DFT-PBEsol gives hexagonal Zr2CO in P6_3/mmc a density of states within about 0.2 eV of the Fermi energy of 0.255 states/eV per atom.
DFT-PBEsol predicts that λ-WFe2 (remark: doubtful) has a magnetic moment per atom of 0.38 μB per atom.
MACE-MPA-0 (machine-learned potential) gives hexagonal AlGeN2 in P6_3/mmc a formation energy from the elements of -0.19 eV atom⁻¹.
DFT-PBEsol gives trigonal Pb2Cd2S3Se in P3m1 (remark: doubtful) a hole effective mass (harmonic mean over directions) of 1.000 m_e.
LDA (VWN) predicts that tetragonal WAs2 in I4/mmm (in the WSi2 lattice) has a density of states within about 0.2 eV of the Fermi energy of 0.531 states/eV per atom and a mean carrier speed at the Fermi energy of 7.412 10⁵ m/s.
SCAN predicts that tetragonal WAs in I4_1md has a V/N of 15.8 A^3/atom.
DFT-PBEsol predicts that a nanosheet of Bi2InSbS6 has a conduction-band effective mass of 0.19 m_e.
DFT (r2SCAN) gives trigonal EuMg2Sb2 in P-3m1 a highest spin moment of any atom of 6.575 μB.
HSE06@PBE predicts that MgZn3O4 in P3m1 (-3% uniaxial strain along [0001]) has a computed minimum direct band gap of 2.947 eV. Measurements on MgZn3O4 (alloy, P63mc) find a band gap of 3.83 eV (film, optical absorption).
MACE-MPA-0 (machine-learned potential) gives tetragonal SnIn2SiO6 in I4/m a lowest Γ-point phonon frequency excluding acoustic modes (imaginary reported as negative) of -130.9 cm-1.
r²SCAN+D3(BJ)-ATM gives InGaAl2N4 in I-4 (+2.4% uniaxial strain along [100], other dimensions held) (remark: without LO-TO splitting) a highest-frequency Γ mode without LO–TO splitting of 702 cm-1.
MACE-MPA-0 (machine-learned potential) predicts that cubic PdTe2 in Pa-3 (under an applied pressure of 4 GPa) has a V/N of 23.7 A^3/atom. In the lab, PdTe2 (P-3m1) at ambient pressure shows a volume of 23.90 Å³/atom (113 K, diffraction).